Crystal, Space group, System, Theory, Result, experiment
BaSi2 (barium disilicide), P6/mmm, +0.5% strain applied along the [1-100] axis, GGA-PBEsol, lattice constant a 4.114 Å; lattice constant c 5.011 Å; density 4.394 g/cm³; mean distance to the nearest neighbour 2.728 Å; shortest distance from Ba to its first shell of neighbours 3.444 Å; longest distance from Ba to its first shell of neighbours 3.458 Å, "unstrained BaSi2 (P6/mmm): a = 4.39, c = 4.83 Å (diffraction); unstrained BaSi2 (orthorhombic BaSi2 type, Pnma): density 3.54 g/cm³"
LiFeMo2O8 (lithium iron molybdenum oxide), P-1, -, PBE+U, lattice constant a 6.836 Å; lattice constant b 7.139 Å; lattice constant c 7.675 Å, "a = 6.759, b = 7.177, c = 7.24 Å (single crystal, 173 K, single-crystal diffraction, on the paper's own axes)"
Nb4VN5, I4/mmm, -, r²SCAN, net magnetic moment 0.17 μB/atom, -
InGaSe2 (indium gallium selenide), -, "sheet, under an in-plane biaxial strain of +0.75%", LAK, "energy relative to the unstrained cell 0.856 meV/atom; mean in-plane stress, positive in tension 0.583 N/m", -
CdSnSeTe, P3m1, -, r²SCAN, lowest optical phonon at the zone centre (negative if imaginary) 45.30 cm⁻¹, -
OsRu3As8, C2/m, -, GGA-PBEsol, density 9.104 g/cm³; mean distance to the nearest neighbour 2.435 Å; lattice constant a 10.85 Å; lattice constant b 5.953 Å; lattice constant c 6.172 Å; β of the conventional cell 90.04 °, -
NaNbO3, Pm-3m, -, GGA-PBE, calculated smallest direct gap 2.407 eV, "NaNbO3 (Pbcm): smallest direct gap 4.45 eV (295 K, spectroscopic ellipsometry)"
BeMg3Hg3S7 (beryllium magnesium mercury sulfide), R3m, -, LDA, formation energy -0.86 eV/atom, -
TaVSe5 (tantalum vanadium selenide), I4mm, -, r²SCAN, net magnetic moment 0.12 μB/atom, -
tellurium-I, -, +1% strain applied along the [1-100] axis, LDA, "energy relative to the unstrained cell 0.322 meV/atom; uniaxial stress, positive in tension 0.325 GPa", -
CsCu2Br3 (cesium copper bromide), Cmcm, -, HSE03, calculated band gap 2.81 eV, "optical gap 3.89 eV (powder, photoluminescence excitation peak at room temperature)"
intermetallic Ti5Nb, Pmmm, -, optB88-vdW, density of states within about 0.2 eV of the Fermi level 1.764 states/eV per atom, -